With DFT-HSE06, we obtain for wurtzite-stannite Cu2MgSiS4 a calculated direct gap Eg^dir of 3.06 eV, a crystal density of 3.37 g/cc and a decomposition energy (negative if stable) of -26 meV per atom. Experiment gives it a band gap of 3.2 eV (powder, UV/Vis/NIR diffuse reflectance) and a density of 3.392 g/cm³ (orthorhombic, from X-ray cell).

With DFT-HSE06, we obtain for rhombohedral BaSrNBr [R-3m] a calculated direct gap Eg^dir of 2.44 eV, a crystal density of 4.94 g/cc and a decomposition energy (negative if stable) of 9 meV per atom.

Calculations on monoclinic AuAsS [P21/m] with HSE06+D3 yield a calculated direct gap Eg^dir of 0.93 eV, a crystal density of 7.88 g/cc and a decomposition energy (negative if stable) of 119 meV per atom.

With DFT-HSE06, we obtain for monoclinic Ba2ZnO3 [C2/c] a calculated direct gap Eg^dir of 4.50 eV.

Calculations on tetragonal BaLa2Cu2O6 [I4/mmm] with r2SCAN+U yield a calculated direct gap Eg^dir of 1.48 eV.

Calculations on foordite tin niobate with DFT-HSE06 yield a calculated direct gap Eg^dir of 2.77 eV, a crystal density of 5.69 g/cc and a decomposition energy (negative if stable) of -7 meV per atom.

Calculations on monoclinic K2TlGdI6 [P21/c] with DFT-HSE06 yield a calculated direct gap Eg^dir of 3.54 eV and a calculated E_gap with SO coupling of 3.16 eV.

Calculations on orthorhombic La3BiO7 [Cmcm] with DFT-HSE06 yield a calculated direct gap Eg^dir of 2.99 eV.

Calculations on rosiaite-type calcium metaantimonate with DFT-HSE06 yield a calculated direct gap Eg^dir of 5.24 eV, a crystal density of 5.23 g/cc and a decomposition energy (negative if stable) of -98 meV per atom.

With r2SCANh, we obtain for trigonal In2MoO6 [P321] a calculated direct gap Eg^dir of 3.24 eV, a calculated E_gap with SO coupling of 3.23 eV and a crystal density of 6.43 g/cc.

Calculations on orthorhombic Ca5Al2Sb6 [Pbam] with DFT-HSE06 yield a calculated direct gap Eg^dir of 0.63 eV and a calculated E_gap with SO coupling of 0.56 eV. In the lab, it shows a band gap of 0.5 eV.

With DFT-HSE06, we obtain for tetragonal Tl2HgSnSe4 [I-42m] a calculated direct gap Eg^dir of 1.13 eV. As measured, it has a band gap of 1.26 eV.

With DFT-HSE06, we obtain for hexagonal Zn4InGaO7 [P63/mmc] a calculated direct gap Eg^dir of 2.79 eV and a calculated E_gap with SO coupling of 2.78 eV. Experiment gives Zn4InGaO7 (amorphous) an optical gap of 2.85 eV (298 K, nominal target composition, film Zn content differs, Tauc plot).

Calculations on orthorhombic LiDyO2 [Pnma] with r2SCAN0 (remark: 4f levels left out) yield a calculated direct gap Eg^dir of 7.48 eV.

With DFT-HSE06, we obtain for hexagonal diamond silicon [P63/mmc] a calculated direct gap Eg^dir of 1.70 eV. As measured, Si (Fd-3m) has a smallest direct gap of 3.29 eV (at 300 K, by electroreflectance, on a single crystal).

Calculations on MgCr2Se4 [Fd-3m] with DFT-HSE06 yield a calculated direct gap Eg^dir of 2.11 eV.

Calculations on orthorhombic samarium aluminate [Pnma] with DFT-HSE06 (remark: 4f levels left out) yield a calculated direct gap Eg^dir of 6.21 eV and a calculated E_gap with SO coupling of 6.17 eV.

Calculations on rhombohedral MgCdTeS [R3m] with r2SCAN+rVV10 yield a calculated direct gap Eg^dir of 1.27 eV.

With DFT-HSE06, we obtain for rhombohedral PbGa2I6 [R3] a calculated direct gap Eg^dir of 3.02 eV, a crystal density of 4.18 g/cc and a decomposition energy (negative if stable) of -28 meV per atom.

With DFT-HSE06, we obtain for tetragonal K2SrTa2O7 [I4/mmm] a calculated direct gap Eg^dir of 4.13 eV, a crystal density of 6.15 g/cc and a decomposition energy (negative if stable) of -43 meV per atom.

With DFT-HSE06, we obtain for orthorhombic CdZn2S3 [Cmc21] a calculated direct gap Eg^dir of 2.86 eV, a calculated E_gap with SO coupling of 2.84 eV, a crystal density of 4.34 g/cc and a decomposition energy (negative if stable) of 5 meV per atom.

Calculations on monoclinic calcium gallate [P21] with DFT-HSE06 yield a calculated direct gap Eg^dir of 4.76 eV.

With DFT-HSE06, we obtain for kesterite Cu2BeSnS4 a calculated direct gap Eg^dir of 1.75 eV.

With DFT-HSE06, we obtain for triclinic barium pyrovanadate [P-1] a calculated direct gap Eg^dir of 5.17 eV. Experimentally, it has a band gap of 3.09 eV (powder, UV-visible absorption edge).

With DFT-HSE06, we obtain for monoclinic KCuTiSe3 [P21/m] a calculated direct gap Eg^dir of 0.81 eV.

Calculations on Mg2ZnO3 [Immm] with DFT-HSE06 yield a calculated direct gap Eg^dir of 5.38 eV, a crystal density of 4.75 g/cc and a decomposition energy (negative if stable) of 40 meV per atom.

With DFT-HSE06, we obtain for monoclinic Cu2Ga2Te3S [C2] a calculated direct gap Eg^dir of 1.48 eV.

With DFT-HSE06, we obtain for 1T-vanadium(II) chloride [P-3m1] a calculated direct gap Eg^dir of 4.33 eV.

With r2SCAN0, we obtain for tetragonal Ba3GeO5 [I4/mcm] a calculated direct gap Eg^dir of 5.80 eV, a crystal density of 6.10 g/cc and a decomposition energy (negative if stable) of -10 meV per atom. When Ba3GeO5 (tetragonal) is measured, the density is 5.79 g/cm³.

With DFT-HSE06, we obtain for PrSmS3 [Pnma] (remark: 4f levels left out) a calculated direct gap Eg^dir of 1.50 eV.

With DFT-HSE06, we obtain for hexagonal YAlCO [P63mc] a calculated direct gap Eg^dir of 3.13 eV, a crystal density of 4.50 g/cc and a decomposition energy (negative if stable) of 27 meV per atom.

Calculations on pyrochlore Y2Ge2O7 [Fd-3m] with DFT-HSE06 yield a calculated direct gap Eg^dir of 5.31 eV.